Computed values

compound  space group  functional  V/N [Å³ per atom]  measured
tungsten trioxide  P6₃  r²SCAN  15  WO3 (P21/c): volume = 13.22 Å³/atom (diffraction)
La₂NpO₄S  P4/mmm  r2SCAN+U  17  -